Na₂CaLaV₄O₁₀F₂ (Pm, no. 6) was studied in r2SCAN, where its volume per atom equals 11 Å^3/atom. SrTiNb₂N₅ (P2₁/m, no. 11) was studied in r2SCAN, where its volume per atom equals 13 Å^3/atom. Mn4N3 (C2/m) was studied in r2SCAN, where its volume per atom equals 10 Å^3/atom. Mo₂CoAs₃ (R3̄m, no. 166) was studied in r2SCAN+rVV10, where its volume per atom equals 15 Å^3/atom. Bi2VO4 (P2/m) was studied in r2SCAN+U+rVV10, where its volume per atom equals 17 Å^3/atom. Within r2SCAN+rVV10, AlSnAsO₄ (Pbam, no. 55) is found to have a volume per atom of 13 Å^3/atom. Within r2SCAN, Sr₃Nb₂CS₄ (P2/m, no. 10) is found to have a volume per atom of 23 Å^3/atom. Within HSE06, CsFeO2 (Fd-3m) is found to have a volume per atom of 19 Å^3/atom. Within r2SCAN+rVV10, GaHfSbO₆ (P312, no. 149) is found to have a volume per atom of 11 Å^3/atom. Within HSEsol, Rb₂PuCl₆ (Fm3̄m, no. 225) is found to have a volume per atom of 31 Å^3/atom. When Rb2PuCl6 (P63mc) is measured, the volume is 31.11 Å³/atom (diffraction). Hg2Cd3Se5 (R-3m) was studied in r2SCAN+rVV10, where its volume per atom equals 25 Å^3/atom. Within r2SCAN+rVV10, TiSn₃Sb₅ (C2/m, no. 12) is found to have a volume per atom of 26 Å^3/atom. Within r2SCAN+rVV10, Zn₂InCrS₅ (I4₁22, no. 98) is found to have a volume per atom of 20 Å^3/atom. Within r2SCAN+U, Ni₃VO₅ (P1̄, no. 2) is found to have a volume per atom of 10 Å^3/atom. Ag5AlS4 (P212121) was studied in r2SCAN+rVV10, where its volume per atom equals 20 Å^3/atom. Within r2SCAN, Sm₁₆AsS₁₅ (Im3̄m, no. 229) is found to have a volume per atom of 23 Å^3/atom. NiSi₂S₅ (C2/m, no. 12) was studied in r2SCAN+rVV10, where its volume per atom equals 21 Å^3/atom. Within r2SCAN+rVV10, BeP₂ (I4₁/amd, no. 141) is found to have a volume per atom of 16 Å^3/atom. ZnSi₂Bi₂ (I4₁/amd, no. 141) was studied in r2SCAN+rVV10, where its volume per atom equals 28 Å^3/atom. Within r2SCAN, Fe₄Co₃Ni (P2/m, no. 10) is found to have a volume per atom of 11 Å^3/atom. LaSmTh₂O₆ (R3̄m, no. 166) was studied in r2SCAN0, where its volume per atom equals 16 Å^3/atom. Within r2SCAN+rVV10, HoCCl6 (P-1) is found to have a volume per atom of 24 Å^3/atom. Cs₂AgScF₆ (Fm3̄m, no. 225) was studied in r2SCAN, where its volume per atom equals 18 Å^3/atom. Within r2SCAN+rVV10, Cu₂Sn₂O₅ (Pc, no. 7) is found to have a volume per atom of 12 Å^3/atom. Within r2SCAN+rVV10, AuSbTe₃ (C2/m, no. 12) (without spin polarization) is found to have a volume per atom of 28 Å^3/atom. NaBe₃AlC₂H₂ (P6₃mc, no. 186) was studied in r2SCAN, where its volume per atom equals 9 Å^3/atom. AsF₅ (P6₃/mmc, no. 194) was studied in r2SCAN, where its volume per atom equals 15 Å^3/atom. Experimentally, it has a volume of 15.42 Å³/atom (diffraction). Zn2AlO2(AsO4) (Pmn21) was studied in r2SCAN+rVV10, where its volume per atom equals 10 Å^3/atom. BiGa₂O₅ (P1̄, no. 2) was studied in r2SCAN+rVV10, where its volume per atom equals 12 Å^3/atom. Sr₂NiGa₅Si (Amm2, no. 38) was studied in r2SCAN, where its volume per atom equals 20 Å^3/atom. Within r2SCAN+U+rVV10, K₄AgCuSiF₁₂ (Immm, no. 71) is found to have a volume per atom of 15 Å^3/atom. Within r2SCAN, GaZrO₄ (P1̄, no. 2) is found to have a volume per atom of 12 Å^3/atom.